Calculated properties

Crystal & Symmetry & System & Method & Result & experiment \\
\hline
Li3CuS2 & Ibam & - & DFT (PBE) & calculated band gap 2.01 eV & - \\
Ni4SnGe & Pmn21 & - & r2SCAN meta-GGA & shear modulus 33.9 GPa; Young's modulus 95 GPa & - \\
LiAlVO3 & C2 & - & r2SCAN meta-GGA & largest atomic moment 2.04 μB; magnetisation 0.00 T; lead of parallel spins over the best other order -372 meV per magnetic atom & - \\
La2TiS5 & Pba2 & - & r2SCAN meta-GGA & energy of formation -2.12 eV per atom & - \\
Ag3Au2In5Se10 & C2 & - & r²SCAN+rVV10 & volume 27.1 Å³ per atom & - \\
SrPbV2O6 & I4mm & - & r²SCAN+U & largest atomic moment 0.71 μB; magnetisation 0.00 T; lead of parallel spins over the best other order -28 meV per magnetic atom & - \\
MnCoRhP & P4/nmm & - & r2SCAN meta-GGA & largest atomic moment 3.60 μB; magnetisation 1.43 T; size of the spin polarisation at Fermi level 96 %; lead of parallel spins over the best other order 77 meV per magnetic atom & - \\
SiHBr3 & P2_12_12_1 & - & HSE06 hybrid DFT & calculated least direct gap 5.75 eV & - \\
NaFePO5 & P-1 & - & r²SCAN+U & energy of formation -2.07 eV per atom & - \\
Ca3SiI2 & P-3m1 & - & r²SCAN+rVV10 & density 3.28 g/cm³; energy above competing phases 204 meV/atom; cohesive energy 3.41 eV/atom; states at Fermi level 0.71 per eV per atom & - \\
CsAuICl2 & I4/mmm & - & r2SCAN meta-GGA & volume 36.1 Å³ per atom & - \\
ScTa2C3 & I4/mmm & - & DFT (PBEsol) & calculated band gap 0.00 eV & - \\
Cs4Ag2F13 & C2/m & - & r²SCAN+rVV10 & volume 18.6 Å³ per atom & - \\
Eu3Cr2O7 & I4/mmm & - & r2SCAN meta-GGA & largest atomic moment 6.46 μB; magnetisation 0.00 T; size of the spin polarisation at Fermi level 0.0 %; lead of parallel spins over the best other order -37 meV per magnetic atom & - \\
Zr3Ir3BiSb2 & P3m1 & start: r²SCAN & GW (G0W0 from r²SCAN) & calculated band gap 1.58 eV & - \\
titanium nitride fluoride & Imma & - & r²SCAN+rVV10 & volume 12.4 Å³ per atom & - \\
LiBPO4F & P21 & compare: mixture & DFT (PBEsol) & volume in PBEsol 11.65 Å³ per atom; formation energy in PBEsol -2.514 eV per atom & - \\
KCrF3 & C2/m & - & DFT (PBE) & density 3.21 g/cm³; energy above competing phases 114 meV/atom; cohesive energy 4.18 eV/atom & - \\
CsNiF4 & P4/mmm & - & r²SCAN+U & calculated least direct gap 1.64 eV & - \\
InTh2Te6 & Immm & - & r²SCAN+rVV10 & volume 35.3 Å³ per atom & - \\
Ag2ScVS4 & Pmma & - & r2SCAN meta-GGA & largest atomic moment 1.71 μB; magnetisation 0.00 T; lead of parallel spins over the best other order -4 meV per magnetic atom & - \\
LaIr3Si2 & P6/mmm & - & DFT (PBE) & density 12.54 g/cm³; cohesive energy 6.82 eV/atom; states at Fermi level 0.32 per eV per atom & - \\
ReCl4 & P2/c & - & r²SCAN+rVV10 & energy of formation -0.88 eV per atom & - \\
CsGe & C2/c & - & r2SCAN meta-GGA & net moment 0.00 μB per atom & - \\
ScCrFeSi2 & I-4m2 & - & r2SCAN meta-GGA & largest atomic moment 2.06 μB; magnetisation 0.00 T; size of the spin polarisation at Fermi level 0.0 %; lead of parallel spins over the best other order -39 meV per magnetic atom & - \\
Ta5WTe2 & Pmma & - & r²SCAN+rVV10 & density 13.75 g/cm³; energy above competing phases 45 meV/atom; cohesive energy 7.06 eV/atom; states at Fermi level 0.50 per eV per atom & - \\
rubidium ferrite & I-42d & - & r²SCAN+U & net moment 0.00 μB per atom & - \\
Cu2WO4 & Fmm2 & - & DD-r²SCANH with spin-orbit coupling & calculated band gap 1.00 eV & Cu2WO4 (P1): band gap = 1.97 eV (powder, diffuse reflectance) \\
Mn2O(OH)Br2 & Pm & - & r²SCAN+rVV10 & net moment 0.00 μB per atom & - \\
BeMoO4 & C2221 & - & r2SCAN meta-GGA & net moment 0.00 μB per atom & - \\
titanium diantimonide & I4/mcm & - & r²SCAN+rVV10 & net moment 0.00 μB per atom & - \\
BaSnP2S6 & P2_1 & - & r²SCAN+rVV10 & volume 24.5 Å³ per atom & - \\